{"formula": "WMo3N4", "sg": "P2/m", "case": "+2.4% biaxial strain in the (010) plane", "xc": "PBEsol", "mean atomic volume [Å^3/atom]": 10.1}
{"formula": "orthorhombic Mg2Cd2SeTe3", "sg": "Fmm2", "xc": "PET-OMAD-S (machine-learned potential)", "mean atomic volume [Å^3/atom]": 32.0}
{"formula": "monoclinic Ag-In-Bi compound Ag3In3Bi2", "sg": "Pm", "case": "external pressure of 1.5 GPa", "xc": "PBEsol", "mean atomic volume [Å^3/atom]": 23.1}
{"formula": "cubic Ag2SeBr6", "sg": "Fm-3m", "xc": "PBE", "mean atomic volume [Å^3/atom]": 30.0}
{"formula": "KGe3P3", "sg": "Pmc21", "case": "+1.2% biaxial strain in the (001) plane", "xc": "LDA", "mean atomic volume [Å^3/atom]": 24.3}
{"formula": "monoclinic Cu-Ag-In compound Cu2Ag5In3", "sg": "Pm", "case": "external pressure of 1.5 GPa", "xc": "PET-MAD-S 1.6 (machine-learned potential)", "mean atomic volume [Å^3/atom]": 18.1}
{"formula": "tetragonal PbZnSTe", "sg": "P4/mmm", "case": "external pressure of 0.5 GPa", "xc": "optB88-vdW", "mean atomic volume [Å^3/atom]": 26.8}
{"formula": "Mg3ZnO4", "sg": "Pm-3m", "case": "at 10 GPa", "xc": "PBE+D4", "mean atomic volume [Å^3/atom]": 9.2}
{"formula": "orthorhombic chromium scandium fluoride CrScF5", "sg": "Immm", "xc": "MACE-MPA-0 (machine-learned potential)", "mean atomic volume [Å^3/atom]": 15.3}
{"formula": "Sc3InN4", "sg": "C2/m", "xc": "SevenNet-0 (machine-learned potential)", "mean atomic volume [Å^3/atom]": 11.8}
{"formula": "tetragonal sodium indium tungsten oxide NaInW2O8", "sg": "I-4", "experiment": "NaInW2O8 (P2/c): volume 12.27 Å³/atom (diffraction)", "xc": "r2SCAN", "mean atomic volume [Å^3/atom]": 12.0}
{"formula": "PbSnSeTe", "sg": "P4/mmm", "xc": "r2SCAN", "mean atomic volume [Å^3/atom]": 31.1}
{"formula": "tetragonal nickel oxide NiO", "sg": "P4_2/mmc", "case": "-1% [100] uniaxial strain", "experiment": "unstrained NiO (Fm-3m): volume 9.12 Å³/atom (diffraction)", "xc": "PBE", "mean atomic volume [Å^3/atom]": 10.0}
{"formula": "zircon-type CaCrO4", "experiment": "volume 13.89 Å³/atom (diffraction)", "xc": "MACE-MPA-0 (machine-learned potential)", "mean atomic volume [Å^3/atom]": 14.4}
{"formula": "orthorhombic ordered Hf0.5Zr0.5As2", "sg": "Pmn2_1", "case": "biaxially strained by +1.5% in the (100) plane", "xc": "revPBE", "mean atomic volume [Å^3/atom]": 20.2}
{"formula": "orthorhombic copper aluminum chloride CuAlCl4", "sg": "Cmmm", "experiment": "CuAlCl4 (Pna21): volume 25.06 Å³/atom (293 K, diffraction)", "xc": "LDA", "mean atomic volume [Å^3/atom]": 19.1}